Computed values

compound; symmetry; system; theory; remark; theoretical band gap [eV]; observed
scandium indium gallium nitride Sc3In3GaN7; No. 160; ε_biax = +1% in the (0001) plane, all other strains zero; HSE03; -; 1.54; -
Ga3P2As; No. 119; (001) biaxial strain, ε = -3%; DFT (PBEsol); -; 1.02; -
ordered Sn0.125Si0.875; No. 121; ε_biax = -3% in the (001) plane, all other strains zero; HSE06 hybrid DFT; -; 0.74; -
Nb-V compound Nb7V; No. 139; -; HSE06 hybrid DFT; -; 0.00; -
Mn2OsSi; Pmmm; -; PBEsol+SOC; doubtful; 0.00; -
Fe-Au-Cu compound FeAu2Cu; No. 123; -; HSE06 hybrid DFT; -; 0.00; -
baddeleyite-type NbNO; P21/c; +0.5% biaxial strain in the (010) plane; AM05; -; 1.64; NbNO (P21/c): band gap 2.1 eV (film)
K2HfRuO6; Fm-3m; on the lattice of K2NbRuO6; r2SCAN meta-GGA; -; 0.00; -
1T-NbSe2; -; at a pressure of 4 GPa; BEEF-vdW; -; 0.00; NbSe2 (P63/mmc) at ambient pressure: band gap 0 eV (a metal, no gap)
Pd-Ni-Sn compound PdNi2Sn4; No. 166; -; HSE06 hybrid DFT; -; 0.00; -
gallium aluminum phosphide Ga2AlP3; No. 119; (001) biaxial strain, ε = +2%; HSE06 hybrid DFT; -; 2.06; -
HfZrCO; No. 123; constrained to the HfZrCN lattice; HSE06 hybrid DFT; -; 0.00; -
V-Mo compound VMo; No. 221; superlattice period 1 + 1; r2SCAN meta-GGA; -; 0.00; -
WReS3Te; No. 156; [0001]–[1-100] shear strain: +2.25%; HSE06+D3(BJ); -; 0.00; -
ScGaAl2N4; Pm; -; MGGAC; -; 3.79; -
CsBaSrO6I; No. 146; -; HISS; -; 5.06; -
ordered Sn0.5Ge0.5; No. 53; [010] axis strained uniaxially by -1%; MS-B86bl; -; 0.00; -
Cu2HgPbS4; I-42m; +2% biaxial strain in the (001) plane, other dimensions held; r2SCAN meta-GGA; -; 0.00; -
BaSr3O4; Pm-3m; at 4 GPa; HSE06 hybrid DFT; -; 3.76; -
YAlPAs; No. 160; -; r2SCAN meta-GGA; -; 1.49; -
Rh-Pt-Al compound Rh3PtAl4; No. 47; at a pressure of 6 GPa; HSE12; -; 0.00; -
ZnSiN2; No. 160; at a pressure of 15 GPa; r2SCAN+D4; -; 1.35; -
lithium barium phosphide LiBaP; No. 187; -; HSE06 hybrid DFT; -; 1.38; -
beryllium copper aluminum selenide BeCuAlSe3; No. 8; -; PBE0; -; 3.12; -